formula, symmetry, observed, theory, result
La2Zr2O7, Fd-3m, "a = 10.802 Å (cubic pyrochlore, 300 K, powder XRD)", rev-vdW-DF2, a 10.806 Å
tetragonal Ti2Ag, #139, "a = 2.96, c = 11.85 Å (MoSi2 type (C11b), converted to the accepted unit cell)", GGA-PBE, a 2.943 Å; lattice constant c 12.038 Å
YMnO3, P63cm, "a = 6.14, c = 11.393 Å (hexagonal, diffraction)", LDA, a 5.973 Å; lattice constant c 11.336 Å
δ-aluminum oxide hydroxide, #31, "a = 2.832, b = 4.224, c = 4.713 Å (diffraction, on the paper's own axes)", RPBE, a 2.881 Å; b 4.332 Å; lattice constant c 4.836 Å